Relaxed structures from a DFT study of Pd on Ge's site in GeSe2 (I-42d)

They can include metastable forms and reference structures, such as a clean host or a free molecule. Learned potentials proposed many of the starting structures, and made any amorphous part.

A periodic cell (Ge15PdSe32, charge -2), relaxed in r2SCAN+rVV10 with forces of up to 0.12 eV/Å left:
48
Lattice="-11.5864 0 0 0 -11.5864 0 -5.7932 -5.7932 9.6418" pbc="T T T"
Ge -5.769 -11.579 0.025
Se -10.049 -9.871 0.84
Se -1.584 -1.66 0.931
Se -7.225 -7.231 1.199
Se -1.418 -7.194 1.242
Se -10.21 -4.382 1.233
Se -4.352 -4.354 1.2
Se -4.368 -10.117 1.265
Se -7.184 -1.434 1.278
Ge -11.465 -8.73 2.263
Ge -11.765 -2.882 2.282
Ge -5.828 -8.69 2.454
Ge -5.754 -2.901 2.453
Se -10.208 -13.061 3.465
Se -12.985 -10.139 3.489
Se -10.183 -7.24 3.645
Se -4.337 -7.243 3.603
Se -7.248 -4.342 3.597
Se -4.321 -13.095 3.709
Se -7.297 -10.091 3.683
Se -13.026 -4.372 3.687
Ge -14.388 -8.683 4.729
Ge -8.773 -2.892 4.723
Ge -8.704 -8.607 4.877
Ge -14.483 -2.982 4.912
Se -7.32 -13.055 5.944
Se -4.274 -10.091 5.945
Se -13.05 -13.034 6.049
Se -10.13 -10.12 6.046
Se -13.004 -7.215 5.951
Se -10.127 -4.366 5.96
Se -7.27 -7.186 6.126
Se -4.299 -4.415 6.184
Ge -8.703 -11.615 7.206
Ge -14.479 -11.535 7.21
Ge -14.474 -5.95 7.379
Ge -8.662 -5.652 7.361
Se -7.216 -10.175 8.344
Se -12.982 -15.966 8.415
Se -15.899 -13.011 8.39
Se -10.175 -7.205 8.392
Se -10.126 -13.05 8.456
Se -13.034 -10.104 8.453
Se -7.477 -15.811 8.731
Se -15.671 -7.372 8.748
Ge -11.588 -11.579 9.622
Ge -5.797 -11.603 9.603
Pd -5.788 -5.812 9.618

A periodic cell (Ge15PdSe32, charge -2, atomic moments summing to 1.5 μB), relaxed in r2SCAN+rVV10:
48
Lattice="-11.5864 0 0 0 -11.5864 0 -5.7932 -5.7932 9.6418" pbc="T T T"
Ge -5.762 -11.583 0.025
Ge -5.796 -5.801 0.029
Ge -0.006 -5.8 0.01
Se -10.155 -10.169 1.075
Se -1.458 -1.375 1.069
Se -7.245 -7.262 1.217
Se -10.212 -4.325 1.228
Se -4.344 -4.346 1.215
Se -4.35 -10.137 1.276
Se -1.402 -7.237 1.258
Se -7.198 -1.438 1.257
Ge -11.471 -8.761 2.332
Ge -11.736 -2.809 2.308
Ge -5.813 -8.706 2.458
Ge -5.767 -2.893 2.452
Se -10.151 -13.022 3.476
Se -13.016 -10.149 3.527
Se -10.142 -7.255 3.64
Se -4.349 -7.27 3.646
Se -13.044 -4.329 3.622
Se -7.24 -4.32 3.631
Se -4.328 -13.087 3.71
Se -7.277 -10.106 3.692
Ge -8.783 -2.88 4.75
Ge -14.398 -8.702 4.778
Ge -8.682 -8.622 4.895
Ge -14.49 -2.974 4.911
Se -12.947 -7.205 5.877
Se -10.227 -4.38 5.858
Se -7.318 -13.044 5.973
Se -4.282 -10.131 5.992
Se -13.031 -13.062 6.069
Se -10.144 -10.107 6.068
Se -7.27 -7.172 6.141
Se -4.301 -4.419 6.185
Ge -14.481 -11.594 7.232
Ge -8.705 -11.59 7.226
Ge -14.406 -5.947 7.297
Ge -8.742 -5.625 7.256
Se -12.964 -15.973 8.41
Se -15.946 -13.028 8.421
Se -7.232 -10.165 8.412
Se -10.162 -7.191 8.388
Se -7.542 -15.747 8.546
Se -10.112 -13.028 8.488
Se -13.053 -10.159 8.478
Se -15.603 -7.396 8.609
Pd -5.796 -5.785 9.223

A periodic cell (Ge15PdSe32), relaxed in r2SCAN+rVV10 with forces of up to 0.12 eV/Å left:
48
Lattice="-11.5864 0 0 0 -11.5864 0 -5.7932 -5.7932 9.6418" pbc="T T T"
Ge -5.757 -11.571 0.04
Ge -5.804 -5.802 0.09
Se -1.394 -1.343 0.914
Se -10.205 -10.22 0.983
Se -1.454 -7.252 1.194
Se -10.172 -4.363 1.189
Se -7.189 -1.439 1.245
Se -4.35 -10.149 1.306
Se -7.243 -7.273 1.279
Se -4.347 -4.355 1.275
Ge -11.627 -2.793 2.236
Ge -11.591 -8.795 2.282
Ge -5.803 -8.715 2.498
Ge -5.759 -2.866 2.475
Se -10.137 -12.984 3.465
Se -10.141 -7.361 3.51
Se -13.057 -4.233 3.497
Se -13.023 -10.193 3.557
Se -7.239 -4.305 3.634
Se -4.331 -13.011 3.7
Se -7.258 -10.157 3.708
Se -4.319 -7.279 3.667
Ge -8.803 -2.894 4.738
Ge -14.382 -8.701 4.812
Ge -14.46 -14.472 4.86
Ge -8.716 -8.699 4.862
Se -10.273 -4.389 5.841
Se -12.908 -7.213 5.928
Se -7.304 -7.161 6.023
Se -7.359 -13.128 6.059
Se -13.006 -13.042 6.077
Se -10.171 -10.141 6.067
Se -4.258 -10.08 6.077
Se -4.264 -4.409 6.065
Ge -14.356 -5.851 7.243
Ge -8.784 -5.676 7.177
Ge -14.452 -11.589 7.271
Ge -8.743 -11.608 7.258
Se -12.945 -15.929 8.428
Se -15.952 -13.039 8.398
Se -7.234 -10.17 8.386
Se -10.151 -13.034 8.52
Se -13.037 -10.157 8.525
Se -10.099 -7.201 8.458
Se -7.573 -15.783 8.557
Se -15.583 -7.268 8.66
Pd -5.808 -5.739 9.171
Ge -5.805 -11.604 9.619

A periodic cell (Ge15PdSe32, atomic moments summing to 1.4 μB), relaxed in r2SCAN+rVV10 with forces of up to 0.12 eV/Å left:
48
Lattice="-11.5864 0 0 0 -11.5864 0 -5.7932 -5.7932 9.6418" pbc="T T T"
Ge -5.781 -11.58 0.049
Ge -5.8 -5.798 0.01
Se -10.103 -9.949 0.942
Se -1.503 -1.576 0.992
Se -7.227 -7.258 1.221
Se -1.449 -7.221 1.197
Se -10.173 -4.37 1.183
Se -4.368 -4.34 1.208
Se -4.339 -10.167 1.29
Se -7.232 -1.421 1.264
Ge -11.533 -8.685 2.33
Ge -11.673 -2.918 2.329
Ge -5.799 -2.902 2.437
Ge -5.778 -8.674 2.451
Se -10.198 -13.036 3.501
Se -12.973 -10.156 3.533
Se -4.304 -13.091 3.646
Se -4.287 -7.25 3.617
Se -10.157 -7.233 3.619
Se -13.045 -4.379 3.619
Se -7.261 -4.328 3.63
Se -7.241 -10.07 3.695
Ge -14.387 -8.7 4.779
Ge -8.773 -2.88 4.765
Ge -8.695 -8.618 4.877
Ge -14.489 -2.976 4.869
Se -13.04 -13.076 6.036
Se -7.306 -13.065 5.993
Se -10.143 -10.12 6.023
Se -4.279 -10.107 5.989
Se -12.962 -7.241 5.995
Se -10.19 -4.334 5.988
Se -7.262 -7.16 6.102
Se -4.334 -4.416 6.116
Ge -14.476 -11.596 7.206
Ge -8.71 -11.585 7.208
Ge -14.424 -5.866 7.29
Ge -8.728 -5.691 7.287
Se -12.988 -15.945 8.446
Se -15.972 -13.035 8.357
Se -10.139 -13.022 8.441
Se -7.237 -10.147 8.383
Se -10.146 -7.211 8.447
Se -13.051 -10.164 8.451
Se -7.403 -15.852 8.643
Se -15.725 -7.298 8.646
Ge -5.806 -11.595 9.597
Pd -5.783 -5.797 9.58

A periodic cell (Ge15PdSe32, charge +2, atomic moments summing to 1.4 μB), relaxed in r2SCAN+rVV10 with forces of up to 0.17 eV/Å left:
48
Lattice="-11.5864 0 0 0 -11.5864 0 -5.7932 -5.7932 9.6418" pbc="T T T"
Ge -5.836 -11.54 0.035
Ge -11.531 -5.784 0.182
Ge -5.777 -5.747 0.192
Se -10.919 -11.17 0.73
Se -1.125 -1.121 1.127
Se -4.338 -10.165 1.237
Se -1.383 -7.376 1.245
Se -7.198 -7.262 1.35
Se -4.358 -4.239 1.342
Se -7.26 -1.367 1.269
Se -10.106 -4.32 1.386
Ge -11.643 -9.085 2.243
Ge -5.708 -8.699 2.506
Ge -5.817 -2.767 2.51
Ge -11.552 -2.749 2.459
Se -10.011 -7.705 3.319
Se -13.149 -4.124 3.508
Se -13.09 -10.34 3.645
Se -4.219 -7.252 3.644
Se -10.152 -12.868 3.695
Se -4.391 -12.884 3.734
Se -7.264 -4.217 3.692
Se -6.976 -10.203 3.862
Ge -8.805 -14.42 4.84
Ge -14.269 -8.645 4.788
Ge -2.962 -14.366 4.886
Ge -8.567 -8.813 4.89
Se -12.696 -7.196 5.793
Se -10.448 -4.283 5.752
Se -7.367 -6.856 5.914
Se -4.267 -4.509 5.97
Se -13.049 -13.026 6.143
Se -10.047 -10.134 6.166
Se -4.176 -9.918 6.217
Se -7.307 -13.188 6.261
Ge -14.241 -5.921 7.042
Ge -9.029 -5.589 7.085
Ge -8.663 -11.576 7.438
Ge -14.409 -11.548 7.396
Pd -5.9 -5.778 7.992
Se -15.709 -7.477 8.117
Se -7.615 -15.67 8.27
Se -13.171 -15.975 8.491
Se -15.907 -12.978 8.541
Se -10.141 -7.148 8.46
Se -10.126 -12.987 8.626
Se -12.981 -10.107 8.59
Se -7.177 -10.138 8.6

A periodic cell (Ge15PdSe32, charge +2, atomic moments summing to 2.9 μB), relaxed in r2SCAN+rVV10 with forces of up to 0.17 eV/Å left:
48
Lattice="-11.5864 0 0 0 -11.5864 0 -5.7932 -5.7932 9.6418" pbc="T T T"
Ge -5.794 -11.561 0.045
Ge -11.59 -5.799 0.142
Ge -5.794 -5.79 0.173
Se -10.681 -10.845 0.943
Se -0.941 -0.779 0.922
Se -4.33 -10.185 1.279
Se -7.211 -7.306 1.336
Se -1.433 -7.341 1.268
Se -10.167 -4.281 1.29
Se -4.373 -4.286 1.331
Se -7.25 -1.387 1.256
Ge -11.629 -8.942 2.336
Ge -11.574 -2.658 2.32
Ge -5.73 -8.733 2.518
Ge -5.849 -2.83 2.498
Se -10.007 -7.59 3.404
Se -13.179 -4.013 3.418
Se -10.13 -12.887 3.636
Se -4.247 -7.269 3.645
Se -7.304 -4.303 3.643
Se -13.031 -10.286 3.691
Se -4.495 -12.926 3.781
Se -7.058 -10.225 3.822
Ge -14.306 -8.647 4.821
Ge -8.857 -2.927 4.778
Ge -3.021 -14.368 4.911
Ge -8.593 -8.811 4.908
Se -12.708 -7.144 5.717
Se -10.45 -4.401 5.71
Se -7.348 -7.005 6.004
Se -4.275 -4.604 6.031
Se -13.087 -13.028 6.134
Se -10.092 -10.189 6.121
Se -7.37 -13.296 6.241
Se -4.221 -9.899 6.245
Ge -14.176 -5.932 7.098
Ge -8.979 -5.626 7.087
Ge -8.718 -11.636 7.39
Ge -14.448 -11.543 7.389
Pd -5.768 -5.759 8.125
Se -7.623 -15.655 8.26
Se -15.524 -7.483 8.266
Se -13.088 -15.951 8.495
Se -15.93 -12.991 8.539
Se -7.219 -10.183 8.52
Se -10.088 -7.17 8.492
Se -10.156 -13.039 8.612
Se -12.994 -10.135 8.588

A periodic cell (Ge15PdSe32, charge +4), relaxed in r2SCAN+rVV10 with forces of up to 0.14 eV/Å left:
48
Lattice="-11.5864 0 0 0 -11.5864 0 -5.7932 -5.7932 9.6418" pbc="T T T"
Ge -5.778 -11.581 0.066
Ge -11.659 -5.814 0.205
Ge -5.79 -5.796 0.188
Se -0.806 -0.718 0.76
Se -10.624 -10.727 1.011
Se -4.311 -10.181 1.253
Se -1.467 -7.401 1.277
Se -7.227 -7.318 1.32
Se -4.381 -4.243 1.31
Se -7.31 -1.352 1.257
Se -10.274 -4.294 1.367
Ge -11.622 -2.583 2.339
Ge -11.654 -8.987 2.385
Ge -5.704 -8.714 2.489
Ge -5.934 -2.861 2.465
Se -10.011 -7.62 3.387
Se -4.197 -7.167 3.504
Se -13.235 -3.941 3.499
Se -7.327 -4.436 3.567
Se -10.083 -12.917 3.685
Se -13.126 -10.305 3.733
Se -4.7 -12.944 3.87
Se -6.917 -10.183 3.907
Ge -14.27 -8.503 4.721
Ge -8.91 -3.108 4.687
Ge -8.612 -8.849 4.879
Ge -3.124 -14.3 4.951
Se -12.598 -7.125 5.644
Se -10.494 -4.416 5.797
Se -4.308 -4.81 5.924
Se -10.014 -10.38 6.044
Se -7.362 -7.106 5.983
Se -13.261 -12.868 6.147
Se -7.321 -13.72 6.42
Se -4.246 -9.364 6.506
Ge -14.062 -5.935 7.009
Ge -8.96 -5.686 7.032
Ge -8.703 -11.734 7.462
Ge -14.509 -11.4 7.534
Pd -5.577 -5.677 7.955
Se -7.422 -15.55 8.061
Se -15.503 -7.577 8.172
Se -13.131 -15.993 8.514
Se -7.246 -10.217 8.514
Se -10.212 -13.101 8.616
Se -15.953 -12.936 8.563
Se -12.935 -10.056 8.628
Se -9.962 -7.152 8.574

A periodic cell (Ge15PdSe32, charge +4, atomic moments summing to 1.5 μB), relaxed in r2SCAN+rVV10 with forces of up to 0.13 eV/Å left:
48
Lattice="-11.5864 0 0 0 -11.5864 0 -5.7932 -5.7932 9.6418" pbc="T T T"
Ge -5.804 -11.571 0.086
Ge -11.602 -5.797 0.189
Ge -5.78 -5.781 0.188
Se -10.706 -10.916 0.852
Se -0.953 -0.84 0.906
Se -4.304 -10.193 1.264
Se -1.413 -7.386 1.269
Se -7.206 -7.305 1.332
Se -4.375 -4.23 1.316
Se -7.313 -1.366 1.26
Se -10.207 -4.298 1.361
Ge -11.614 -9 2.313
Ge -11.603 -2.657 2.367
Ge -5.671 -8.694 2.493
Ge -5.922 -2.845 2.475
Se -9.967 -7.673 3.381
Se -4.185 -7.155 3.528
Se -7.341 -4.414 3.548
Se -13.247 -3.969 3.47
Se -10.124 -12.896 3.683
Se -13.076 -10.309 3.677
Se -4.691 -12.945 3.888
Se -6.865 -10.174 3.927
Ge -14.222 -8.5 4.684
Ge -8.9 -3.07 4.676
Ge -3.088 -14.301 4.942
Ge -8.545 -8.858 4.915
Se -12.601 -7.106 5.66
Se -10.528 -4.388 5.719
Se -7.371 -6.974 5.981
Se -4.28 -4.655 6.002
Se -13.203 -12.859 6.111
Se -9.981 -10.357 6.072
Se -7.351 -13.737 6.466
Se -4.182 -9.411 6.452
Ge -14.115 -5.941 7.011
Ge -9.031 -5.622 7.032
Ge -8.688 -11.732 7.487
Ge -14.469 -11.417 7.5
Pd -5.737 -5.73 8.049
Se -7.594 -15.5 8.138
Se -15.535 -7.629 8.123
Se -13.161 -16.012 8.527
Se -15.929 -12.936 8.541
Se -7.22 -10.209 8.521
Se -10.01 -7.125 8.544
Se -10.197 -13.095 8.641
Se -12.923 -10.063 8.614

A periodic cell (Ge15PdSe32, charge -4), relaxed in r2SCAN+rVV10:
48
Lattice="-11.5864 0 0 0 -11.5864 0 -5.7932 -5.7932 9.6418" pbc="T T T"
Pd -11.572 -11.613 0.905
Se -9.95 -9.734 0.853
Se -1.68 -1.813 0.974
Se -7.232 -7.257 1.13
Se -4.354 -10.159 1.207
Se -1.401 -7.161 1.233
Se -4.359 -4.361 1.202
Se -7.219 -1.466 1.234
Se -10.219 -4.397 1.307
Ge -11.396 -8.648 2.254
Ge -5.787 -8.672 2.391
Ge -11.808 -2.913 2.353
Ge -5.806 -2.934 2.455
Se -12.801 -10.416 2.866
Se -10.37 -12.749 2.97
Se -7.295 -10.086 3.579
Se -4.406 -7.266 3.639
Se -4.324 -13.123 3.677
Se -7.256 -4.296 3.665
Se -10.277 -7.219 3.817
Se -12.92 -4.378 3.893
Ge -14.274 -8.791 4.548
Ge -8.881 -14.31 4.71
Ge -8.69 -8.639 4.846
Ge -14.504 -2.974 4.948
Se -4.288 -10.018 5.942
Se -13.088 -12.965 6.03
Se -10.076 -10.218 5.974
Se -13.198 -7.232 6.03
Se -10.063 -4.472 6.05
Se -7.2 -13.092 6.051
Se -7.239 -7.3 6.122
Se -4.385 -4.298 6.238
Ge -8.601 -11.634 7.19
Ge -14.522 -11.45 7.181
Ge -14.627 -5.924 7.426
Ge -8.593 -5.714 7.359
Se -12.997 -16 8.392
Se -10.107 -13.017 8.432
Se -15.884 -12.939 8.415
Se -12.99 -10.078 8.411
Se -7.242 -10.114 8.381
Se -10.132 -7.254 8.445
Se -7.108 -16.069 8.577
Se -15.96 -7.176 8.77
Ge -11.586 -11.572 9.602
Ge -5.804 -11.541 9.622
Ge -11.58 -5.828 9.624

A periodic cell (Ge15PdSe32, charge -3, atomic moments summing to 0.7 μB), relaxed in r2SCAN+rVV10 with forces of up to 0.11 eV/Å left:
48
Lattice="-11.5864 0 0 0 -11.5864 0 -5.7932 -5.7932 9.6418" pbc="T T T"
Ge -5.781 -11.566 0
Ge -0.012 -5.737 0.012
Pd -11.542 -11.528 0.684
Se -9.889 -9.723 0.758
Se -1.52 -1.823 1.032
Se -7.274 -7.251 1.135
Se -4.396 -4.352 1.177
Se -7.245 -1.427 1.206
Se -4.368 -10.138 1.272
Se -1.378 -7.187 1.258
Se -10.155 -4.41 1.317
Ge -11.344 -8.687 2.219
Ge -5.801 -8.618 2.421
Ge -11.707 -2.979 2.439
Ge -5.822 -2.903 2.399
Se -12.666 -10.541 2.724
Se -10.208 -13.08 3.595
Se -4.363 -13.108 3.642
Se -7.319 -10.065 3.571
Se -7.271 -4.353 3.589
Se -4.422 -7.236 3.683
Se -10.276 -7.253 3.814
Se -13.019 -4.425 3.817
Ge -14.268 -8.806 4.541
Ge -8.739 -2.919 4.804
Ge -8.678 -8.633 4.87
Ge -14.519 -2.952 4.909
Se -4.352 -9.968 5.945
Se -7.266 -13.084 6.009
Se -13.119 -12.926 5.968
Se -10.111 -10.16 6.016
Se -13.17 -7.218 6.044
Se -10.096 -4.404 6.047
Se -7.223 -7.256 6.126
Se -4.377 -4.279 6.217
Ge -14.585 -11.436 7.125
Ge -8.689 -11.629 7.218
Ge -14.592 -5.895 7.38
Ge -8.581 -5.716 7.361
Se -12.964 -15.971 8.36
Se -15.922 -12.909 8.397
Se -13.017 -10.095 8.356
Se -7.283 -10.143 8.407
Se -10.122 -7.208 8.443
Se -10.151 -13.04 8.451
Se -7.186 -15.966 8.594
Se -16.036 -7.121 8.694
Ge -11.642 -11.571 9.59

A periodic cell (Ge15PdSe32, charge -1, atomic moments summing to 0.7 μB), relaxed in r2SCAN+rVV10:
48
Lattice="-11.5864 0 0 0 -11.5864 0 -5.7932 -5.7932 9.6418" pbc="T T T"
Ge -5.795 -5.794 0.032
Ge -5.764 -11.58 0.055
Se -10.142 -10.056 0.933
Se -1.47 -1.466 0.986
Se -7.242 -7.245 1.231
Se -1.438 -7.206 1.217
Se -10.187 -4.367 1.198
Se -4.346 -4.35 1.229
Se -4.364 -10.12 1.293
Se -7.188 -1.435 1.292
Ge -11.526 -8.734 2.28
Ge -11.692 -2.859 2.281
Ge -5.821 -8.689 2.478
Ge -5.759 -2.9 2.473
Se -10.176 -13.034 3.482
Se -12.998 -10.162 3.506
Se -10.164 -7.269 3.59
Se -4.328 -7.256 3.642
Se -13.043 -4.333 3.598
Se -7.246 -4.334 3.632
Se -4.313 -13.083 3.712
Se -7.287 -10.101 3.703
Ge -14.382 -8.694 4.763
Ge -8.78 -2.893 4.75
Ge -8.71 -8.623 4.879
Ge -14.469 -2.967 4.902
Se -10.204 -4.357 5.942
Se -7.329 -13.065 5.989
Se -4.258 -10.107 5.989
Se -12.957 -7.231 5.957
Se -13.014 -13.06 6.057
Se -10.157 -10.107 6.052
Se -7.282 -7.154 6.093
Se -4.301 -4.429 6.139
Ge -14.46 -11.585 7.222
Ge -8.72 -11.589 7.214
Ge -14.418 -5.911 7.318
Ge -8.736 -5.667 7.292
Se -12.963 -15.963 8.432
Se -15.939 -13.026 8.385
Se -7.226 -10.158 8.365
Se -10.166 -7.21 8.424
Se -10.129 -13.024 8.472
Se -13.043 -10.148 8.477
Se -7.539 -15.812 8.683
Se -15.609 -7.352 8.715
Pd -5.791 -5.798 9.323
Ge -5.804 -11.595 9.601

A periodic cell (Ge15PdSe32, charge -1, atomic moments summing to 2.2 μB), relaxed in r2SCAN+rVV10:
48
Lattice="-11.5864 0 0 0 -11.5864 0 -5.7932 -5.7932 9.6418" pbc="T T T"
Ge -5.782 -11.586 0.006
Ge -5.802 -5.799 0
Se -10.071 -10.064 1.184
Se -7.229 -7.269 1.197
Se -1.414 -7.25 1.22
Se -10.195 -4.331 1.206
Se -4.375 -4.334 1.199
Se -1.522 -1.486 1.173
Se -7.227 -1.439 1.22
Se -4.35 -10.161 1.25
Ge -11.492 -8.687 2.392
Ge -5.777 -8.683 2.432
Ge -11.702 -2.886 2.373
Ge -5.812 -2.901 2.433
Se -10.169 -13.036 3.519
Se -12.995 -10.137 3.554
Se -4.307 -7.254 3.614
Se -7.265 -4.332 3.63
Se -4.344 -13.08 3.652
Se -7.225 -10.091 3.673
Se -10.132 -7.203 3.663
Se -13.038 -4.381 3.656
Ge -14.412 -8.704 4.787
Ge -8.764 -2.875 4.777
Ge -8.674 -8.629 4.859
Ge -2.916 -2.962 4.854
Se -13.049 -13.067 6.024
Se -7.298 -13.037 5.987
Se -10.134 -10.113 6.018
Se -4.299 -10.139 5.98
Se -12.979 -7.24 5.962
Se -10.187 -4.339 5.971
Se -7.251 -7.204 6.096
Se -4.335 -4.384 6.099
Ge -14.484 -11.604 7.209
Ge -8.706 -11.576 7.211
Ge -14.457 -5.886 7.25
Ge -8.694 -5.682 7.246
Se -13.018 -15.968 8.422
Se -7.293 -15.854 8.444
Se -15.956 -13.026 8.404
Se -10.126 -13.021 8.447
Se -13.058 -10.164 8.444
Se -7.243 -10.154 8.412
Se -10.119 -7.196 8.425
Se -15.829 -7.308 8.456
Ge -5.803 -11.589 9.636
Pd -5.776 -5.791 9.615

A periodic cell (Ge15PdSe32, charge +1, atomic moments summing to 0.7 μB), relaxed in r2SCAN+rVV10:
48
Lattice="-11.5864 0 0 0 -11.5864 0 -5.7932 -5.7932 9.6418" pbc="T T T"
Ge -5.779 -11.567 0.031
Ge -5.816 -5.811 0.01
Se -1.433 -1.398 1.04
Se -10.16 -10.136 1.076
Se -7.243 -7.274 1.221
Se -1.45 -7.267 1.195
Se -10.188 -4.348 1.189
Se -4.378 -4.333 1.186
Se -7.248 -1.39 1.249
Se -4.335 -10.185 1.306
Ge -11.642 -2.86 2.341
Ge -11.584 -8.737 2.377
Ge -5.822 -2.906 2.411
Ge -5.776 -8.672 2.451
Se -10.159 -13.01 3.532
Se -4.334 -13.077 3.62
Se -13.013 -10.186 3.602
Se -10.138 -7.274 3.573
Se -4.301 -7.244 3.631
Se -13.063 -4.335 3.565
Se -7.257 -4.34 3.621
Se -7.236 -10.093 3.68
Ge -14.418 -8.695 4.814
Ge -2.931 -2.956 4.849
Ge -8.767 -2.903 4.766
Ge -8.685 -8.645 4.873
Se -10.233 -4.36 5.933
Se -13.076 -13.072 6.036
Se -10.126 -10.142 6.031
Se -4.316 -10.077 6.044
Se -12.955 -7.221 5.98
Se -7.303 -13.128 6.054
Se -7.265 -7.147 6.076
Se -4.343 -4.428 6.095
Ge -14.511 -11.602 7.226
Ge -8.706 -11.606 7.237
Ge -8.77 -5.699 7.234
Ge -14.391 -5.829 7.267
Se -12.978 -15.909 8.443
Se -15.986 -13.047 8.397
Se -10.158 -13.04 8.445
Se -13.06 -10.178 8.447
Se -7.252 -10.146 8.412
Se -10.105 -7.219 8.485
Se -7.479 -15.825 8.621
Se -15.64 -7.272 8.687
Pd -5.784 -5.761 9.405
Ge -5.819 -11.595 9.62

A periodic cell (Ge15PdSe32, charge +1, atomic moments summing to 2.1 μB), relaxed in r2SCAN+rVV10:
48
Lattice="-11.5864 0 0 0 -11.5864 0 -5.7932 -5.7932 9.6418" pbc="T T T"
Ge -5.778 -11.572 0.002
Se -10.102 -9.882 0.885
Se -1.483 -1.581 0.949
Se -7.225 -7.27 1.214
Se -1.464 -7.223 1.194
Se -10.163 -4.38 1.195
Se -4.376 -4.343 1.188
Se -7.247 -1.391 1.234
Se -4.33 -10.196 1.281
Ge -11.545 -8.658 2.346
Ge -11.666 -2.933 2.333
Ge -5.769 -8.68 2.435
Ge -5.812 -2.902 2.403
Se -10.216 -13.03 3.508
Se -12.947 -10.166 3.547
Se -4.317 -13.08 3.607
Se -4.275 -7.262 3.603
Se -10.155 -7.223 3.63
Se -13.067 -4.383 3.602
Se -7.275 -4.32 3.602
Se -7.249 -10.081 3.661
Ge -14.384 -8.71 4.777
Ge -2.93 -2.972 4.843
Ge -8.775 -2.876 4.757
Ge -8.678 -8.621 4.868
Se -13.064 -13.076 6.013
Se -7.296 -13.108 6.026
Se -10.122 -10.132 6.007
Se -4.287 -10.09 6.008
Se -12.953 -7.246 5.994
Se -10.196 -4.346 5.963
Se -7.239 -7.154 6.084
Se -4.351 -4.432 6.09
Ge -14.487 -11.603 7.205
Ge -8.698 -11.587 7.213
Ge -14.404 -5.842 7.256
Ge -8.731 -5.706 7.254
Se -12.972 -15.916 8.403
Se -16.003 -13.045 8.351
Se -10.139 -13.025 8.427
Se -13.055 -10.176 8.441
Se -7.219 -10.136 8.378
Se -10.134 -7.223 8.431
Se -7.441 -15.859 8.679
Se -15.642 -7.247 8.741
Ge -11.598 -11.602 9.639
Ge -5.809 -11.589 9.611
Pd -5.767 -5.77 9.588

A periodic cell (Ge15PdSe32, charge +3, atomic moments summing to 0.7 μB), relaxed in r2SCAN+rVV10 with forces of up to 0.13 eV/Å left:
48
Lattice="-11.5864 0 0 0 -11.5864 0 -5.7932 -5.7932 9.6418" pbc="T T T"
Ge -5.862 -11.559 0.043
Ge -11.542 -5.746 0.222
Ge -5.755 -5.748 0.215
Se -10.918 -11.29 0.676
Se -4.34 -10.149 1.173
Se -1.346 -7.439 1.192
Se -1.132 -1.176 1.18
Se -7.301 -1.348 1.299
Se -7.218 -7.242 1.355
Se -4.371 -4.197 1.357
Se -10.085 -4.351 1.453
Ge -11.611 -9.139 2.203
Ge -5.697 -8.687 2.468
Ge -11.518 -2.763 2.516
Ge -5.849 -2.747 2.53
Se -9.959 -7.789 3.287
Se -4.222 -7.153 3.53
Se -13.143 -10.337 3.607
Se -13.144 -4.094 3.566
Se -4.404 -12.864 3.736
Se -7.276 -4.216 3.714
Se -10.151 -12.854 3.75
Se -6.837 -10.2 3.924
Ge -14.206 -8.486 4.617
Ge -8.792 -14.41 4.886
Ge -2.978 -14.331 4.91
Ge -8.523 -8.879 4.896
Se -12.639 -7.114 5.691
Se -10.452 -4.248 5.815
Se -7.384 -6.851 5.887
Se -4.296 -4.467 5.986
Se -13.105 -12.881 6.122
Se -10.005 -10.19 6.165
Se -7.283 -13.245 6.348
Se -4.145 -9.488 6.373
Ge -14.226 -5.896 6.937
Ge -9.064 -5.623 7.096
Ge -8.632 -11.596 7.492
Ge -14.405 -11.441 7.47
Se -15.619 -7.684 8.018
Pd -5.965 -6.081 7.976
Se -7.52 -15.828 8.275
Se -13.272 -16.037 8.521
Se -15.937 -12.885 8.5
Se -10.184 -7.182 8.46
Se -12.915 -10.052 8.621
Se -10.118 -13 8.657
Se -7.208 -10.103 8.667

A periodic cell (Ge15PdSe32, charge +3, atomic moments summing to 2.2 μB), relaxed in r2SCAN+rVV10 with forces of up to 0.16 eV/Å left:
48
Lattice="-11.5864 0 0 0 -11.5864 0 -5.7932 -5.7932 9.6418" pbc="T T T"
Ge -5.831 -11.59 0.058
Ge -11.596 -5.766 0.191
Ge -5.772 -5.793 0.205
Se -10.657 -10.97 0.896
Se -0.911 -0.896 0.901
Se -4.346 -10.177 1.222
Se -1.397 -7.413 1.216
Se -7.231 -7.29 1.34
Se -7.312 -1.372 1.281
Se -10.153 -4.34 1.404
Se -4.39 -4.245 1.354
Ge -11.597 -9.022 2.274
Ge -11.551 -2.685 2.396
Ge -5.722 -8.718 2.486
Ge -5.9 -2.816 2.511
Se -9.971 -7.687 3.356
Se -4.223 -7.181 3.512
Se -13.19 -4.005 3.49
Se -13.077 -10.315 3.635
Se -10.157 -12.866 3.712
Se -7.323 -4.282 3.697
Se -4.526 -12.913 3.783
Se -6.907 -10.208 3.917
Ge -14.222 -8.508 4.633
Ge -8.849 -14.475 4.853
Ge -3.056 -14.335 4.932
Ge -8.559 -8.851 4.914
Se -12.617 -7.088 5.599
Se -10.452 -4.335 5.813
Se -7.374 -6.995 5.98
Se -4.315 -4.641 5.999
Se -13.162 -12.905 6.122
Se -10.059 -10.217 6.124
Se -7.329 -13.289 6.303
Se -4.14 -9.456 6.42
Ge -14.155 -5.959 6.965
Ge -8.996 -5.643 7.117
Ge -8.688 -11.628 7.436
Ge -14.438 -11.452 7.486
Se -15.487 -7.703 8.1
Pd -5.738 -5.89 8.086
Se -7.551 -15.746 8.291
Se -13.221 -16.054 8.515
Se -15.962 -12.915 8.502
Se -10.139 -7.195 8.486
Se -10.14 -13.032 8.639
Se -12.925 -10.081 8.628
Se -7.239 -10.142 8.6
